Simulation summary

Experiment gives Bi (R-3m) a volume of 35.07 Å³/atom (78 K, diffraction). PET-OMAD-S (machine-learned potential) gives simple cubic bismuth a volume of 33.3 Å³/atom. PBEsol gives IrGe₄ in P3₁21 (+2% uniaxial strain along [11-20]) a calculated band gap of 0.00 eV.